spinel Sc₂ZnSe₄ by r²SCAN -> volume 23.8 Å³ per atom
m-HfO₂ by r²SCAN -> bulk modulus 206 GPa; vs expt.: bulk modulus = 195 GPa (X-ray diffraction under pressure)
Y3Pd2 in R-3 by DFT-LDA -> formation energy -0.74 eV per atom
TiIn₂O₅ in Pnma, no. 62 by r2SCANh -> calculated band gap 3.61 eV